When SnTe (phase not stated) is measured, the band gap is 0.3 eV (4 K, approximate). Calculations on SnTe [P63/mmc] (started as wurtzite) with MS2 yield a calculated energy band gap of 0.39 eV.
With PBEsol+DMFT, we obtain for PtNi₄ [I4/m, no. 87] (biaxial ε∥ = +0.8%, (001) plane) a maximum PM-phase persistent d-shell moment of 0.319 Bohr magnetons, a largest equal-time local magnetic moment of any d shell of 1.050 Bohr magnetons and a m*/m_band of 2.030.
With HSE06+D3, we obtain for C₆H₁₂Se₂ [P1̄, no. 2] (pressurized to 0.5 GPa) a lattice parameter a of 4.463 Å, a lattice constant b of 9.492 Å, a unit-cell edge length c of 10.79 Å, a volumetric mass density of 1.966 g/cc, a nearest-neighbor distance averaged over all atoms of 1.185 Å and a shortest C–neighbor distance in the first coordination shell of 1.088 Å.
With r2SCAN meta-GGA, we obtain for Co₇Al [Fm3̄m, no. 225] (biaxial ε∥ = +0.8%, (001) plane) a calculated energy band gap of 0.00 eV.
Calculations on HfW₂CrN₂ [P4mm, no. 99] (lattice fixed to that of TiW₂CrN₂) with r2SCAN meta-GGA yield a density of states within about 0.2 eV of the Fermi energy of 0.300 states/eV per atom.
Calculations on Te₂Se [R3m, no. 160] (biaxial ε∥ = -2.4%, (0001) plane) with M05-2X yield a calculated energy band gap of 2.53 eV.
With DFT (PBEsol), we obtain for Sc2InAgSe4 [P2/m] a formation energy of -1.08 eV atom⁻¹.
With r2SCAN meta-GGA, we obtain for Mg2NiCd [Fm-3m] a calculated energy band gap of 0.00 eV.
Calculations on HgTa₂O₆ [P4₂/mnm, no. 136] (biaxial ε∥ = +3%, (001) plane) with r2SCAN meta-GGA yield an average volume per atom of 13.2 Å³/atom.
With DFT (PBEsol), we obtain for BaAgPO₄ [P4̄2c, no. 112] a calculated energy band gap of 2.26 eV.
Calculations on MoNi₄ [R3̄m, no. 166] with MACE-MPA-0 (machine-learned potential) yield a second-order elastic constant C44 of 79.93 GPa, a polycrystalline Poisson's ratio ν (Hill average) of 0.342, a longitudinal sound velocity vl (polycrystalline) of 5.885 km/s, an aggregate shear-wave velocity VS of 2.886 km/s and a Debye temperature ΘD from the average sound velocity of 421.6 K.
With r2SCAN meta-GGA, we obtain for BaAl2S4 [I422] a formation energy of -1.74 eV atom⁻¹.
Calculations on carbon disulfide (CS₂) [Cmce, no. 64] (biaxial ε∥ = +1.5%, (010) plane) with PET-OMat-S+D3(BJ) (machine-learned potential) yield an average volume per atom of 26.3 Å³/atom.
With DFT (PBEsol), we obtain for Re₂AlGaSi₂ [P2₁/m, no. 11] an average volume per atom of 13.5 Å³/atom.
With MACE-MPA-0 (machine-learned potential), we obtain for HfZr₇ [Immm, no. 71] a formation energy of 0.03 eV atom⁻¹.
Calculations on Zr₈MnNi [C2/m, no. 12] with DFT-LDA yield a density of states within about 0.2 eV of the Fermi energy of 1.244 states/eV per atom.
Calculations on Hf3TaAl2C2 [P-3m1] with DFT (PBEsol) yield a density of states within about 0.4 eV of the Fermi energy of 0.331 states/eV per atom.
With DFT (PBEsol), we obtain for Y₄Hf₃Ti₃O₁₈ [Cm, no. 8] an average volume per atom of 12.8 Å³/atom.
With DFT (PBEsol), we obtain for FeIrNi₆ [P4/mmm, no. 123] a net magnetic moment μ of 0.88 μ_B/atom.
Calculations on AuPSe₂ [Pm, no. 6] with PBEsol+D3(BJ) (remark: doubtful: it includes the strain energy of another functional's geometry) yield a formation energy of 0.12 eV atom⁻¹.
With r2SCAN meta-GGA, we obtain for SrCd₅Se₆ [C2/m, no. 12] (remark: doubtful) a hole effective mass mh* harmonically averaged over directions of 0.474 mₑ.
Calculations on TiNi₆Pb [P4/mmm, no. 123] with BLYP yield an average volume per atom of 13.5 Å³/atom.
Measurements on Ti2Sn (P63/mmc) find a volume of 17.81 Å³/atom (diffraction). With HSE06 hybrid DFT, we obtain for Ti₂Sn [P6₃/mmc, no. 194] an average volume per atom of 17.9 Å³/atom.
Calculations on SrLaPt₂P₂ [P3̄m1, no. 164] with HSE06 hybrid DFT yield a calculated energy band gap of 0.00 eV.
Calculations on beta-Ga2Se3 [Cc] with DFT (PBEsol) yield a hole effective mass mh* harmonically averaged over directions of 0.276 mₑ.
Calculations on MgLa₂ [I4/mmm, no. 139] with r2SCAN+rVV10 yield a density of states within about 0.2 eV of the Fermi energy of 1.095 states/eV per atom and a Fermi velocity averaged over the Fermi surface of 3.524 10⁵ m/s.
In the lab, BaCu2O2 (I41/amd) shows a volume of 16.48 Å³/atom (diffraction). Calculations on BaCu2O2 [I41/amd] with SevenNet-l3i5 (machine-learned potential) yield an average volume per atom of 17.0 Å³/atom.
With DFT (PBEsol), we obtain for Nb₃Ta₇ [C2/m, no. 12] a density of states within about 0.2 eV of the Fermi energy of 1.345 states/eV per atom.
With r2SCAN meta-GGA, we obtain for SrCu₂O₃ [Pmmn, no. 59] (pressurized to 10 GPa) an average volume per atom of 12.1 Å³/atom.
When unstrained LaCoO3 (Pm-3m) is measured, the volume is 11.15 Å³/atom (diffraction). With PET-OMat-S (machine-learned potential), we obtain for lanthanum cobaltite (LaCoO₃) [R3̄c, no. 167] (biaxial ε∥ = +0.5%, (0001) plane) an average volume per atom of 11.6 Å³/atom.
With DFT (PBEsol), we obtain for BaTeF6 [C2] (remark: doubtful) a conduction-band effective mass of 3.95 mₑ.
Calculations on YScGe2O7 [C2] with r2SCAN meta-GGA yield a hole effective mass mh* harmonically averaged over directions of 1.904 mₑ, a Voigt–Reuss–Hill shear modulus of 46.58 GPa, a polycrystalline Young's modulus (Hill) of 125.5 GPa, a polycrystalline Poisson's ratio ν (Hill average) of 0.347 and a longitudinal sound velocity vl (polycrystalline) of 6.653 km/s.